DFT results

L10 NiFe [P4/mmm]
functional: TPSS
D(E) averaged from about 0.2 eV below to about 0.2 eV above EF: 0.602 states/eV per atom
average Fermi velocity: 4.755 10⁵ m/s
spin polarisation in the vicinity of the Fermi level: -43.74 %
maximum local spin moment: 2.636 Bohr magnetons
measured: NiFe (alloy, Fm-3m): ordered moment 2.6 μB (for Fe, neutron diffuse scattering)

SiSTe [R-3m], +1.5% biaxial strain in the (0001) plane, other dimensions held
functional: optB86b-vdW
D(E) averaged from about 0.2 eV below to about 0.2 eV above EF: 0.375 states/eV per atom
strain energy Es: 5.369 meV/atom
average in-plane stress (tensile positive): 2.420 GPa

MoPt [P21/m]
functional: HSE12s+SOC
D(E) averaged from about 0.2 eV below to about 0.2 eV above EF: 0.642 states/eV per atom

SrCaMgGa [F-43m]
functional: HSEsol
D(E) averaged from about 0.2 eV below to about 0.2 eV above EF: 0.460 states/eV per atom
average Fermi velocity: 6.974 10⁵ m/s
G_Hill: 20.08 GPa
Young's modulus (Voigt–Reuss–Hill average): 49.18 GPa
second-order elastic constant C11: 43.53 GPa
second-order elastic constant C12: 22.87 GPa

tetragonal In2 Sr3 Zn1 [P4/mmm, tetragonal]
functional: SG4
D(E) averaged from about 0.2 eV below to about 0.2 eV above EF: 0.619 states/eV per atom

tetragonal Ge1 Nb1 Ti1 [I4/mmm, tetragonal], on the lattice of HfTiGe
functional: HSE
D(E) averaged from about 0.2 eV below to about 0.2 eV above EF: 0.477 states/eV per atom

hexagonal In5 Sr1 [P6/mmm, hexagonal], +1.12% shear strain between [11-20] and [0001]
functional: r²SCAN
D(E) averaged from about 0.2 eV below to about 0.2 eV above EF: 0.469 states/eV per atom
strain energy Es: 0.204 meV/atom
shearing stress: 0.206 GPa

BaCuGe3 [I4mm], on the lattice of BaAuGe3
functional: r2SCAN+SOC
D(E) averaged from about 0.2 eV below to about 0.2 eV above EF: 0.258 states/eV per atom

tetragonal Ag1 In2 Zn1 [P4mm, tetragonal]
functional: vdW-DF2
D(E) averaged from about 0.2 eV below to about 0.2 eV above EF: 0.518 states/eV per atom

tetragonal Al2 Ga1 Ti1 [I4/mmm, tetragonal], on the lattice of ZrGaAl2
functional: GGA-PBEsol
D(E) averaged from about 0.2 eV below to about 0.2 eV above EF: 0.418 states/eV per atom
average Fermi velocity: 5.071 10⁵ m/s
Drude ħω_p (rms average over x, y and z): 4.231 eV
in-plane Drude plasma frequency: 4.420 eV
c-axis unscreened plasma energy: 3.823 eV
product of resistivity and electron mean free path, averaged over directions: 15.32 10⁻¹⁶ Ω m²

ScAuGe [P63mc]
functional: GGA-PBEsol
D(E) averaged from about 0.2 eV below to about 0.2 eV above EF: 0.311 states/eV per atom

tetragonal Al2 Ba1 Mg6 [P4/mmm, tetragonal]
functional: HSE
D(E) averaged from about 0.2 eV below to about 0.2 eV above EF: 0.343 states/eV per atom

hexagonal Ca1 Cd5 [P6/mmm, hexagonal], on the lattice of CaAu5
functional: GGA-PBEsol
D(E) averaged from about 0.2 eV below to about 0.2 eV above EF: 0.326 states/eV per atom
Drude ħω_p (rms average over x, y and z): 5.803 eV
in-plane Drude plasma frequency: 5.512 eV
c-axis unscreened plasma energy: 6.347 eV
product of resistivity and electron mean free path, averaged over directions: 13.66 10⁻¹⁶ Ω m²
basal-plane ρλ: 14.30 10⁻¹⁶ Ω m²

tetragonal Be1 Ge2 P4 Sn1 [I-4, tetragonal]
functional: HSE
D(E) averaged from about 0.2 eV below to about 0.2 eV above EF: 0.386 states/eV per atom
second-order elastic constant C11: 96.19 GPa
second-order elastic constant C12: 59.61 GPa
second-order elastic constant C13: 52.33 GPa
second-order elastic constant C33: 44.23 GPa
second-order elastic constant C44: 15.23 GPa

MoFeCoPb [F-43m], on the lattice of CrFeCoPb
functional: PBEsol+SOC
D(E) averaged from about 0.2 eV below to about 0.2 eV above EF: 0.899 states/eV per atom
maximum local spin moment: 1.365 Bohr magnetons
maximum absolute m_orb over all atomic sites: 0.061 Bohr magnetons

tetragonal Fe6 Ge1 Zn1 [P4/mmm, tetragonal], +1.6% biaxial strain in the (001) plane, other dimensions held
functional: GGA-PBEsol
D(E) averaged from about 0.2 eV below to about 0.2 eV above EF: 0.524 states/eV per atom
spin polarisation in the vicinity of the Fermi level: -16.86 %
maximum local spin moment: 2.487 Bohr magnetons
strain energy Es: 6.845 meV/atom
average in-plane stress (tensile positive): 5.985 GPa

hexagonal molybdenum monoarsenide [P-6m2, hexagonal], -3% uniaxial strain along [0001]
functional: HSEsol+SOC
D(E) averaged from about 0.2 eV below to about 0.2 eV above EF: 0.385 states/eV per atom
average Fermi velocity: 6.146 10⁵ m/s

hexagonal C2 P1 S1 Ti4 [P-6m2, hexagonal]
functional: DFT-LDA
D(E) averaged from about 0.2 eV below to about 0.2 eV above EF: 0.444 states/eV per atom

rhombohedral Bi4 Cd1 Ga4 O1 [R3m, rhombohedral]
functional: GGA-PBEsol
D(E) averaged from about 0.2 eV below to about 0.2 eV above EF: 0.145 states/eV per atom

PdZn2 [P-3m1]
functional: revTPSS
D(E) averaged from about 0.2 eV below to about 0.2 eV above EF: 0.343 states/eV per atom
average Fermi velocity: 8.602 10⁵ m/s

tetragonal ordered Hf0.5Zr0.5RuSb [P-4m2, tetragonal], +2.4% uniaxial strain along [110], other dimensions held
functional: optB88-vdW
D(E) averaged from about 0.2 eV below to about 0.2 eV above EF: 1.387 states/eV per atom
strain energy Es: 8.420 meV/atom
uniaxial stress (tension positive): 4.634 GPa

orthorhombic Cu1 Mo2 Rh1 [Pmmm, orthorhombic], on the lattice of Mo2RhPt
functional: PBEsol+SOC
D(E) averaged from about 0.2 eV below to about 0.2 eV above EF: 0.709 states/eV per atom
average Fermi velocity: 4.278 10⁵ m/s

orthorhombic Ir1 Si1 Y2 [Amm2, orthorhombic], -2% uniaxial strain along [001]
functional: r²SCAN
D(E) averaged from about 0.2 eV below to about 0.2 eV above EF: 0.642 states/eV per atom
average Fermi velocity: 3.486 10⁵ m/s
strain energy Es: 1.997 meV/atom
uniaxial stress (tension positive): -1.260 GPa

tetragonal La2 Ru1 Sr1 Y1 [P4/mmm, tetragonal]
functional: TM
D(E) averaged from about 0.2 eV below to about 0.2 eV above EF: 1.092 states/eV per atom

CsCl-type MnPd, -2% biaxial strain in the (110) plane
functional: PBEsol+SOC
remark: not the ground state
D(E) averaged from about 0.2 eV below to about 0.2 eV above EF: 0.557 states/eV per atom
maximum local spin moment: 3.899 Bohr magnetons
maximum absolute m_orb over all atomic sites: 0.027 Bohr magnetons
measured: unstrained MnPd (CuAuI type, P4/mmm): ordered moment 4.4 μB (for Mn, 298 K, neutron diffraction)

orthorhombic Ag3 Au1 La2 [Pmm2, orthorhombic], at 1 GPa
functional: GGA-PBEsol
D(E) averaged from about 0.2 eV below to about 0.2 eV above EF: 0.851 states/eV per atom

HfTi2N2 [Immm], at 7.5 GPa
functional: r²SCAN
D(E) averaged from about 0.2 eV below to about 0.2 eV above EF: 0.387 states/eV per atom

tetragonal N3 Ta4 [I4/mmm, tetragonal], +1.6% uniaxial strain along [001]
functional: HSE
D(E) averaged from about 0.2 eV below to about 0.2 eV above EF: 0.229 states/eV per atom
strain energy Es: 5.396 meV/atom
uniaxial stress (tension positive): 8.985 GPa

hexagonal Au4 Sn1 Y1 [P6/mmm, hexagonal]
functional: WC
D(E) averaged from about 0.2 eV below to about 0.2 eV above EF: 0.451 states/eV per atom

In4NSb3 [P3m1]
functional: r²SCAN
D(E) averaged from about 0.2 eV below to about 0.2 eV above EF: 0.165 states/eV per atom

orthorhombic Hf3 N4 V1 [Pmm2, orthorhombic]
functional: HSE
D(E) averaged from about 0.2 eV below to about 0.2 eV above EF: 0.343 states/eV per atom

CsNaIn2Si2 [P4mm]
functional: r²SCAN
D(E) averaged from about 0.2 eV below to about 0.2 eV above EF: 0.160 states/eV per atom